formula, symmetry, system, functional, theoretical E_g [eV], experimental value
cubic potassium hexabromoselenate(IV), "Fm-3m, cubic", at 1 GPa, r2SCAN, 1.77, -
rhombohedral ordered Ga1.5Al0.5O3, "R32, rhombohedral", R32 order with 38% unlike pairs, PBE, 3.38, "Ga1.5Al0.5O3 (alloy, monoclinic beta, C2/m): band gap 5.15 eV (film, XPS energy loss onset)"
orthorhombic WHfO4, "Cmmm, orthorhombic", at 8 GPa, r2SCAN+rVV10, 0.00, -
ilmenite-type MgSnO3, R-3, -, PBE, 2.66, "MgSnO3 (phase not stated): optical gap 3.38 eV (film, direct allowed, spray-deposited from 1:1 Mg:Sn solution, annealed at 500 C, Tauc plot)"
rhombohedral Ag3Cu3Sn2, "R-3m, rhombohedral", -, LDA, 0.00, -
K2BiPb3, R-3m, -, PBE, 0.00, -
orthorhombic hafnium(IV) silicate, "Cmmm, orthorhombic", -, HSE06@PBE, 3.78, HfSiO4 (amorphous): band gap 6.0 eV
Sr2ZrSnO6, Fm-3m, on the lattice of Ba2ZrSnO6, PBE, 3.26, -
hexagonal barium dichloride, "P-62m, hexagonal", -1.5% uniaxial strain along [11-20], PBEsol, 4.43, -
CaMg2PBi, P3m1, -, GW (G0W0 from PBE), 1.18, -
tetragonal ordered Sc0.5In0.5N, "P4/mmm, tetragonal", +3.38% shear strain between [100] and [001], HSE06, 1.64, -
In2Ga2SeTe3, Fmm2, +4.5% uniaxial strain along [010], PBE, 0.00, -